{"compound": "heterosite FeO₄P", "method": "r2SCAN+U", "V/N [Å^3/atom]": 11.5, "observed": "volume = 11.32 Å³/atom (diffraction)"}
{"compound": "RbNi2In9", "space_group": "P6/mmm", "method": "r2SCAN", "V/N [Å^3/atom]": 24.2}